Calculated properties

[the study of a defect (r²SCAN, against HSE06's band edges)] FeGeSi₃₀ [P1, No. 1], Cuᵢ: defect's formation energy in mid-gap, under the growth that favours it = 0.88 eV, interstitial's formation energy in mid-gap, from its element = 0.77 eV
[r²SCAN+rVV10] Ga₂AlN₃ [Imm2, No. 44], neutral V_Al: change of the net moment by a vacancy = 3 μB
[r2SCAN] ErMoN₂ [Pnma, No. 62] (remark: 4f levels left out): theoretical band gap = 0.00 eV
[r2SCAN] AgMgGaTe₃ [Cm, No. 8]: shear modulus = 15 GPa, Young's modulus = 40 GPa
[r2SCAN] (101̄2) CuScS₂ surface [P3m1, No. 156]: surface energy = 0.55 J/m²
[r²SCAN+rVV10] LiMnF6 [R-3]: density = 3.42 g/cm³, energy above competing phases = -4 meV/atom, cohesive energy = 3.80 eV/atom, states at Fermi level = 0.28 per eV per atom
[r²SCAN+rVV10] Tb₃₂CdPo₃₁ [Pm3̄m, No. 221]: energy of formation = -1.15 eV per atom
[HSE06] TiO(SO₄) (titanyl sulfate) [Pnma, No. 62]: energy of formation = -2.15 eV per atom [experiment: TiO(SO4) (phase not stated): formation enthalpy -1637 kJ/mol (298 K)]
[r²SCAN+rVV10] olivine-type lithium nickel phosphate: net moment = 0.00 μB per atom
[r2SCAN] BaCa3Pb2O8 [Pm]: net moment = 0.00 μB per atom
[r2SCAN] ScPt7 [Fm-3m], neutral Sc vacancy: change of the net moment by a vacancy = 0.00 μB
[r²SCAN+rVV10] AuInI₄ [C2/c, No. 15]: bulk modulus = 9 GPa
[DD-r²SCANH with spin-orbit coupling] TlSe-type thallium indium diselenide: theoretical band gap = 1.38 eV [experiment: band gap 1.22 eV (single crystal, 300 K, indirect)]
[HSE06] V6O11 [P-1]: volume = 10.0 Å³ per atom [experiment: volume 10.00 Å³/atom (diffraction)]
[HSE06] CuZr₁₅O₃₂ [P1, No. 1]: theoretical band gap = 1.52 eV
[r2SCAN] Fe₃Zn [Pm3̄m, No. 221]: net moment = 1.95 μB per atom